RbNdTe2 (space group R-3m) | r²SCAN (remark: 4f moments left out) | magnetic moment: 0.00 μ_B/atom
cubic perovskite BaCoO3 | r2SCAN+U | ρ: 6.62 g/cc | decomposition energy ΔEd (compound minus competing phases): 175 meV/atom | N(EF): 0.36 per eV per atom [experimental value: BaCoO3 (BaNiO3 type, P63/mmc): density 6.1 g/cm³]
antifluorite Mg2Sn (space group No. 225) | r2SCAN+rVV10 | bulk modulus B0: 47 GPa [experimental value: bulk modulus 41.3 GPa (single crystal, from measured single-crystal elastic constants)]
scandium osmium silicide Sc4Os7Si6 (space group No. 229) | r²SCAN | largest atomic magnetic moment: 0.13 μB | saturation magnetic polarisation Js: 0.04 T | Fermi-level spin polarization magnitude: 14 %
Ag2HgSnSe4 (space group Pmn21) | r2SCAN+rVV10 | magnetic moment: 0.00 μ_B/atom
cubic K2LiAlF6 (space group Fm-3m) | G0W0 from r2SCAN, before the exciton | calculated fundamental gap from G0W0 without electron–hole interaction: 13.03 eV
Ba3Cd2O3S2 (space group R3m), anion: S | r²SCAN | hydrolysis reaction energy ΔE for H2S generation: -0.05 eV per H₂O
cesium tin bromide Cs4Sn3Br12 (space group No. 83) | r2SCAN+rVV10 | V/N: 36.4 Å3/atom
gadolinium iron silicide GdFe2Si2 (space group No. 139) | r2SCAN+rVV10 | ρ: 6.91 g/cc | decomposition energy ΔEd (compound minus competing phases): -50 meV/atom | E_coh: 5.32 eV atom⁻¹ | N(EF): 0.26 per eV per atom
lutetium indium oxide Lu3InO6 (space group No. 146) | r²SCAN | V/N: 13.4 Å3/atom
AgHgAsSe3 (space group No. 9) | TASK | calculated band gap: 1.33 eV
CoFe3O6 (space group C2) | r2SCAN+U | V/N: 10.0 Å3/atom